1. ZnBaF4 [Cmc21]: r2SCAN calculated band gap 5.44 eV
2. ThSc8Ca3O16(010) surface [Pmn21]: r2SCAN work function 3.14 eV
3. Ba8IrV15O64Se8 [Pm]: r2SCAN (remark: the magnetic order is undecided) largest atomic moment 0.58 μB, magnetisation 0.02 T
4. Er6PtI10 [P-1]: r2SCAN+rVV10 (remark: 4f moments left out) net moment 0.00 μB per atom
5. Y4TlNa3Se2S6 [R-3m]: r2SCAN density 4.13 g/cm³, cohesive energy 4.77 eV/atom
6. ZrS [P4/nmm]: r2SCAN calculated band gap 0.00 eV [experiment: ZrS (NaCl type, Fm-3m): band gap = 0 eV (a metal, no gap)]
7. Cu6Sn4Si6P12S [I-43m]: HSE06 calculated least direct gap 1.28 eV
8. RbAg7Bi8F32 [P4/mmm]: r2SCAN0 volume 15.3 Å³ per atom
9. RbZn4As3 [P4/mmm]: r2SCAN+rVV10 net moment 0.00 μB per atom
10. Mg2As2O7 [P-3]: r2SCAN shear modulus 54 GPa, Young's modulus 140 GPa
11. ordered WGe1.5Si0.5 [P-4m2]: r2SCAN net moment 0.00 μB per atom
12. NaCaAsO4 [Cmcm], (010) surface: r2SCAN+rVV10 semilocal electron affinity 3.13 eV, semilocal ionisation energy 7.43 eV
13. Ni9Mg2Pr [R-3m]: r2SCAN energy of formation -0.19 eV per atom
14. Sr15LaAcHf15O48 [P1]: r2SCAN0 energy above competing phases 19 meV/atom
15. Mg7Ta6O15 [Pm-3n]: r2SCAN density 8.08 g/cm³, cohesive energy 6.26 eV/atom
16. MoV2O8 [Pmn21]: r2SCAN+U density 3.73 g/cm³, energy above competing phases 54 meV/atom
17. AlTi3 [I4/mmm]: r2SCAN net moment 0.00 μB per atom
18. Ni3La [R-3m]: r2SCAN+rVV10 density 8.83 g/cm³, energy above competing phases 4 meV/atom, cohesive energy 5.00 eV/atom, states at Fermi level 0.96 per eV per atom
19. Ni2Mo3O12 [C2/c]: r2SCAN+U calculated least direct gap 0.81 eV
20. Al2Cd2LiNaF12 [P312]: a hybrid's calculation of manganese's light (HSE06 ΔSCF on r2SCAN+U's structure, scaled to measurement) energy of Mn²⁺'s emission 2.41 eV
21. PtSrSi4O10(001) surface [P4/ncc]: r2SCAN (remark: may be polar) surface energy 1.53 J/m²
22. CaBiO5P [P21/c]: r2SCAN energy of formation -2.50 eV per atom
23. ZrGeO4 [I41/a]: PBEsol bulk modulus 223 GPa [experiment: bulk modulus = 238 GPa]
24. Al5Zr8N4 [P63/m]: r2SCAN volume 15.9 Å³ per atom